r2SCAN+SOC predicts that rhombohedral V₂In₂N in R3̄m has a D(E) averaged from about 0.2 eV below to about 0.2 eV above E_F of 0.653 states/eV per atom. GGA-PBEsol gives In2GaAsP2 in Imm2 a ΔE_f of -0.25 eV atom⁻¹. r²SCAN gives CdSb2 in I4122 (+0.75% biaxial strain in the (110) plane) an average volume per atom of 32.5 Å³ per atom. r²SCAN predicts that ScNiAl2 in Cmcm has a bulk modulus K of 113 GPa. r²SCAN gives Na2O in Pnma an average volume per atom of 12.9 Å³ per atom. As measured, Na2O (Fm-3m) has a volume of 14.25 Å³/atom (diffraction). HSE06+D3(BJ) gives rhombohedral Sn₂ZrSe₆ in R3̄ (-3.6% biaxial strain in the (0001) plane) a calculated minimum vertical band gap of 1.300 eV, an energy relative to the unstrained structure of 27.44 meV/atom and an average of the two in-plane principal stresses (tension taken as positive) of -5.232 GPa. GGA-PBEsol predicts that HfZrB4 in P6/mmm has an average volume per atom of 9.9 Å³ per atom. r2SCAN+rVV10 predicts that rhombohedral SnPb₄Se₄Te in R3m has a lowest ω_opt(Γ) (< 0 if imaginary) of 31.76 cm^-1. GGA-PBEsol predicts that monoclinic LuYBi₂ in C2/m has an average volume per atom of 29.6 Å³ per atom. PET-OMat-S (machine-learned potential) predicts that SrPbTi2O6 in Pmm2 (remark: doubtful: it relaxed to a cell whose proportions differ from the given one's by over 8%) has a lowest ω_opt(Γ) (< 0 if imaginary) of 72.40 cm^-1, an average κ_L at 300 K of 3.546 W m⁻¹ K⁻¹ and a lattice thermal conductivity (κ_xx + κ_yy + κ_zz)/3 at 300 K with one isotope per element of 3.554 W m⁻¹ K⁻¹. r²SCAN predicts that trigonal TiSi₃C₄ in P3m1 (at 2.5 GPa) has a lattice parameter a of 3.114 Å, a c lattice constant of 10.36 Å, a D_calc of 3.439 g cm⁻³, a mean NN distance of 1.899 Å, a smallest first-neighbour distance of silicon of 1.871 Å and a longest Si–X distance (X = first-shell neighbor) of 1.900 Å. MS1 gives monoclinic K₂Ag₂ThS₄ in C2/m (remark: doubtful) a m_h* (harmonic average over directions) of 0.949 mₑ. PET-OMat-S (machine-learned potential) gives trigonal InAl₂N₃ in P3̄m1 (+2% uniaxial strain along [1-100]) an energy relative to the unstrained structure of 4.027 meV/atom and a uniaxial stress σ (positive in tension) of 6.440 GPa. r²SCAN predicts that Ta4NbCN4 in P3m1 has an intrinsic resistivity at 300 K of 23.9 μΩ cm. r²SCAN predicts that rhombohedral NaScTi₂O₆ in R3 has a ΔE_f of -3.27 eV atom⁻¹. GGA-PBEsol gives hexagonal CuCNS in P6₃mc a ΔE_f of 0.16 eV atom⁻¹. r²SCAN gives hexagonal Zr₃Ag₃Cu₂ in P6̄2m (remark: without LO-TO splitting) a top zone-centre optical mode of 202 cm^-1. HSE predicts that orthorhombic ordered SrSe₀.₂₅S₀.₇₅ in Cmmm has a ΔE_f of -2.31 eV atom⁻¹. r2SCAN+D3(BJ) predicts that hexagonal ordered VSe₁.₅Te₀.₅ in P6̄m2 has a net magnetic moment μ of 0.34 μB/atom. GGA-PBEsol predicts that monoclinic NaInSTe in Cc (on the lattice of NaGaSTe) has a lowest ω_opt(Γ) (< 0 if imaginary) of 14.87 cm^-1, a mean clamped-ion dielectric constant of 6.172 and an isotropically averaged refractive index n(λ → ∞) of 2.484. BEEF-vdW gives ZnAl in R-3m (remark: doubtful) a Fermi velocity averaged over the Fermi surface of 11.64 10⁵ m/s. r²SCAN predicts that monoclinic ordered Zr₀.₇₅Hf₀.₂₅Si in Pm has a D_calc of 6.705 g cm⁻³, a mean NN distance of 2.595 Å, a lattice parameter a of 5.292 Å, a b-axis lattice constant of 3.789 Å, a c lattice constant of 6.971 Å and a lattice parameter β (conventional cell) of 90.12 °. HSE predicts that tetragonal HfTa₂Cu in P4/mmm has a D(E) averaged from about 0.4 eV below to about 0.4 eV above E_F of 0.776 states/eV per atom and a frequency of the highest optical mode at Γ in the computed cell of 182.3 cm^-1. PBEsol0 gives rhombohedral NaGdSe₂ in R3̄m (-2.4% biaxial strain in the (0001) plane, other dimensions held) a lowest ω_opt(Γ) (< 0 if imaginary) of 119.4 cm^-1. r²SCAN gives monoclinic Cd₂Hg₂ZnSe₅ in Cm (-1.5% biaxial strain in the (001) plane) an average volume per atom of 27.4 Å³ per atom. r2SCAN+SOC predicts that monoclinic ordered TiSi₀.₇₅Ge₀.₂₅ in Cm (remark: doubtful: it includes the strain energy of another functional's geometry) has a ΔE_f of -0.75 eV atom⁻¹. PET-OMAD-S (machine-learned potential) gives 2H-ZnSe a ΔE_f of -0.67 eV atom⁻¹. Experimentally, ZnSe (F-43m) has a formation enthalpy of -163 kJ/mol (298 K). HSEsol predicts that monoclinic TaNbO₂Br₄I₂ in Cm (-0.8% uniaxial strain along [001]) has a calculated band gap of 1.71 eV. MS2 gives SnSi6C in P-42m (+2.4% biaxial strain in the (001) plane, other dimensions held) a calculated band gap of 0.00 eV. GGA-PBEsol predicts that hexagonal ScZrIn in P6₃/mmc has a bulk modulus K of 89 GPa. r2SCAN+D3(BJ) predicts that tetragonal K₂ZnGeO₄ in I4̄ (on the lattice of K2CdGeO4) has a static dielectric constant of 12.4. LAK gives cubic Be₃ZnSe₄ in P4̄3m a calculated minimum vertical band gap of 3.549 eV.